Simulation summary

Ta₄OTe₉I₄ in C2/c, monoclinic
functional: r²SCAN+rVV10
V/N: 32.5 A^3/atom
expt.: volume = 31.80 Å³/atom (298 K, diffraction)

C₂₂H₃₆CuN₆O₁₂ in P1̄, triclinic
functional: r²SCAN+rVV10
V/N: 8.2 A^3/atom

Ni3PtSi2 in P4mm
functional: r²SCAN
V/N: 12.0 A^3/atom

BaPaTaO₆ in P3̄1c, trigonal
functional: r²SCAN
V/N: 17.2 A^3/atom

Ba2FeTiO6 in P3m1
functional: r²SCAN+U
V/N: 13.1 A^3/atom

C₉H₁₇NO₂ in P1̄, triclinic
functional: r²SCAN+rVV10
V/N: 7.9 A^3/atom

HfNb₂N in P4/nmm, tetragonal
functional: r²SCAN
V/N: 15.1 A^3/atom

Ca₅As₄P₄ in C2/m, monoclinic
functional: r²SCAN
V/N: 23.9 A^3/atom

ZrTa₅Mo₆ in Immm, orthorhombic
functional: r²SCAN
V/N: 16.9 A^3/atom

MnH₂P₃O₁₀·2H₂O in P2/c, monoclinic
functional: r²SCAN+U+rVV10
V/N: 10.4 A^3/atom

Nb2IrB2 in Immm
functional: r²SCAN
V/N: 12.0 A^3/atom

C2H7B7ClIP2 in P21/c
functional: r²SCAN+rVV10
V/N: 13.0 A^3/atom
expt.: volume = 13.39 Å³/atom (150 K, diffraction)

Sc₁₂Co₅Zn in Immm, orthorhombic
functional: r²SCAN
V/N: 19.0 A^3/atom

Cu₂Ti₃Nb(PO₄)₆ in R3, rhombohedral
functional: r²SCAN+U
V/N: 12.6 A^3/atom

CaRh₂Si₂ in I4/mmm, tetragonal
functional: r²SCAN
V/N: 16.6 A^3/atom

Heusler Rh₂MnGe
functional: r²SCAN
V/N: 13.8 A^3/atom

Mg2Pd3Ag in Cmmm
functional: r²SCAN
V/N: 15.8 A^3/atom

Zr4Zn3Al in P4/mmm
functional: r²SCAN
V/N: 18.5 A^3/atom

K₄RuO₅ in C2, monoclinic
functional: r²SCAN
V/N: 17.9 A^3/atom

Suzuki-phase Na₆MgBr₈
functional: r²SCAN+rVV10
V/N: 26.8 A^3/atom

CaPdGa in Pbcm, orthorhombic
functional: r²SCAN
V/N: 20.4 A^3/atom

Fr₂CO₃·3H₂O in P2/c, monoclinic
functional: r²SCAN
V/N: 13.6 A^3/atom

La₇Ir₄Pd in Cm, monoclinic
functional: r²SCAN
V/N: 28.3 A^3/atom

NaAg₂InBr₆ in R3, rhombohedral
functional: r²SCAN+rVV10
V/N: 27.7 A^3/atom

MoAlB MAB phase
functional: r²SCAN
V/N: 11.6 A^3/atom
expt.: volume = 11.61 Å³/atom (diffraction)

Sc₂CuGa₈ in P4/mmm, tetragonal
functional: r²SCAN
V/N: 16.7 A^3/atom

Ti₆NbZn₅ in Cmmm, orthorhombic
functional: r²SCAN
V/N: 15.7 A^3/atom

TbNb6Sn6 in P6/mmm
functional: r²SCAN
V/N: 21.4 A^3/atom
expt.: volume = 21.12 Å³/atom (293 K, diffraction)

Mg2AuGe in Pmmn
functional: r²SCAN
V/N: 18.0 A^3/atom

Ca₃In₂Ga₄ in P3m1, trigonal
functional: r²SCAN
V/N: 23.1 A^3/atom

Bi₅TiNbWO₁₅ in C2, monoclinic
functional: r²SCAN
V/N: 13.6 A^3/atom

WCoB in Pnma, orthorhombic
functional: r²SCAN
V/N: 10.1 A^3/atom
expt.: volume = 10.20 Å³/atom (diffraction)